DFT results

[PET-OMat-S (machine-learned potential)] Cu2NiSn [Amm2, no. 38], -1% isotropic strain within the (001) plane: cell volume per atom = 14 Å^3/atom; vs experiment: unstrained Cu2NiSn (Fm-3m): volume = 13.26 Å³/atom (diffraction)
[DFT-r2SCAN] ScCu3Se3 [R-3, no. 148], -1.5% isotropic strain within the (0001) plane: cell volume per atom = 18 Å^3/atom
[MACE-MPA-0 (machine-learned potential)] PbCaO2 [Pmma, no. 51]: bulk modulus K = 47 GPa
[DFT-PBEsol] SrFe2P2 [I4/mmm, no. 139], lattice fixed to that of SrFe2As2: ρλ along the c-axis = 20.53 10⁻¹⁶ Ω m²
[rev-vdW-DF2] W4S3Se2Te3 [Pm, no. 6], +1.5% isotropic strain within the (001) plane: computed electronic band gap = 0.0 eV
[optB88-vdW] Mo3TiS5Se3 [P3m1], on the lattice of Hf3TiS5Se3: electronic DOS in a window of about ±0.4 eV centered on the Fermi energy = 0.907 states/eV per atom
[SevenNet-0 (machine-learned potential)] IrPdSi4 [R-3m, no. 166], pressurized to 2 GPa: cell volume per atom = 16 Å^3/atom
[DFT-PBEsol] proustite silver thioarsenite, uniaxial strain ε = -3% along [0001]: lattice parameter a = 10.74 Å, unit cell dimension c = 8.518 Å, crystallographic density D_x = 5.794 g/cm^3, mean nearest-neighbour distance = 2.353 Å, min. As–1NN distance = 2.302 Å, longest As–X distance (X = first-shell neighbor) = 2.302 Å; vs experiment: unstrained Ag3AsS3 (R3c): a = 10.768, c = 8.72 Å (63 K, diffraction); unstrained Ag3AsS3 (proustite, R3c): density = 5.55 g/cm³
[DFT-PBE] Sr2NbSnO6 [P4/mmm, no. 123]: crystallographic density D_x = 5.748 g/cm^3, mean nearest-neighbour distance = 2.208 Å, lattice parameter a = 4.105 Å, unit cell dimension c = 8.278 Å, mean distance between the niobium site and the 6 closest atoms = 2.036 Å
[SevenNet-0 (machine-learned potential)] B6AsSb5 [P3m1, no. 156]: bulk modulus K = 119 GPa
[PBE+D3(BJ)] In3GaSe4 [P3m1, no. 156], uniaxial strain ε = -1% along [1-100]: electron band mass = 0.08 m_e
[DFT-r2SCAN] In3Al2Sb5 [C2]: crystallographic density D_x = 5.108 g/cm^3, mean nearest-neighbour distance = 2.724 Å, lattice parameter a = 14.29 Å, cell length b = 6.402 Å, unit cell dimension c = 10.11 Å, lattice parameter β (conventional cell) = 134.9 °
[DFT-PBEsol] Au4N3Cl3 [C2], +3% uniaxial strain along [010], other dimensions held: mean nearest-neighbour distance = 2.126 Å, min. Cl–1NN distance = 2.369 Å, longest Cl–X distance (X = first-shell neighbor) = 2.507 Å
[revTPSS] Hf3TaTi2N6 [C2/m, no. 12], -3% isotropic strain within the (001) plane: electronic DOS in a window of about ±0.4 eV centered on the Fermi energy = 0.380 states/eV per atom
[DFT-PBE] TaNb2TiCo8 [P3m1]: electronic DOS in a window of about ±0.4 eV centered on the Fermi energy = 1.482 states/eV per atom, spin polarisation near the Fermi level = -9.42 %, maximum local spin moment = 0.826 μ_B
[SevenNet-0 (machine-learned potential)] LiBiGe2O6 [P4/mmm]: single-crystal elastic constant C44 = 95.51 GPa, Poisson's ratio (Voigt–Reuss–Hill average) = 0.271, longitudinal sound speed in the polycrystalline material = 6.452 km s⁻¹, shear sound speed (polycrystalline) = 3.616 km s⁻¹, θ_D from the mean sound velocity = 539.4 K
[vdW-DF] MgTaO3 [Pm-3m, no. 221]: lowest zone-center optical phonon frequency (negative if imaginary) = -162.3 cm^-1
[DFT (LDA)] Zr [Fm-3m]: electronic DOS in a window of about ±0.2 eV centered on the Fermi energy = 1.534 states/eV per atom, average band velocity magnitude at E_F = 4.799 10⁵ m/s
[DFT-PBE] Sc3Co2Ga2P4 [P-3m1]: maximum local spin moment = 0.000 μ_B
[DFT-PBE] C40 chromium disilicide, uniaxial strain ε = -1.2% along [0001]: computed lowest direct bandgap = 0.497 eV; vs experiment: unstrained CrSi2 (P6222): smallest direct gap = 0.67 eV (optical absorption)
[PET-MAD-S 1.6 (machine-learned potential)] germanium difluoride (GeF2) [Fm-3m, no. 225] (remark: doubtful: it includes the strain energy of another functional's geometry): relative total energy (Pnma phase taken as zero) = 248.5 meV atom⁻¹
[PET-OMAD-S (machine-learned potential)] TiTaNbN3 [P3m1, no. 156]: ΔH_f = -1.4 eV per atom
[DFT-PBEsol] BAl2N3 [P3m1, no. 156]: cell volume per atom = 9 Å^3/atom
[PBE0@PBE] vacancy-ordered double perovskite cesium hafnium iodide, +3% isotropic strain within the (110) plane: computed lowest direct bandgap = 3.967 eV